DFT results

formula  space group  case  functional  remark  result  measured
Ca2Cu4SiGe(10-10)  P-3m1, #164  10.6 Å film  HSE06  doubtful  density of states within about 0.2 eV of the Fermi level 0.300 states/eV per atom  -
Hf2WPt  Cmmm  -  PET-OMat-S (machine-learned potential)  -  bulk modulus 178 GPa  -
Ti2AlN  P63/mmc, #194  Ga_Al center, 1 in 8  HSE06  -  density of states within about 0.4 eV of the Fermi level 0.332 states/eV per atom  -
Mn6CN2  P-31m, #162  -  optPBE-vdW  -  net moment 1.18 μB/atom  -
BaCoO3  Cmcm, #63  -  r²SCAN  -  volume 15.1 Å³/atom  BaCoO3 (P-6m2): volume = 13.11 Å³/atom (diffraction)
Ag2MnGeS4  I-4, #82  As_S center, 1 in 16  r²SCAN  -  substitution energy 1.72 eV  -
RhCo  P4/mmm, #123  -  HSE06  doubtful: it includes the strain energy of another functional's geometry  energy of formation -0.22 eV/atom  -
TaNb7As2P6  Cm, #8  V_Nb (q = 0) center (site 2 of 7), 32-atom cell, from the pure elements  rev-vdW-DF2  doubtful: it includes the strain energy of another functional's geometry  defect formation energy 4.17 eV  -
Rb2MgMnF6  Fm-3m, #225  Ca_Mg center, 1 in 4  mBEEF  doubtful: it includes the strain energy of another functional's geometry  substitution energy -0.78 eV  -
Ti3SiC  Cmcm, #63  -  HISS  -  density of states within about 0.4 eV of the Fermi level 0.425 states/eV per atom  -
AgNi2GaF8  Cmmm  -  HSE06  -  calculated band gap 3.32 eV  -
Ca2RhAl3  R-3m, #166  Ca_Al (q = 0) center, 24-atom cell, from the pure elements  GGA-PBEsol  -  defect formation energy 1.91 eV  -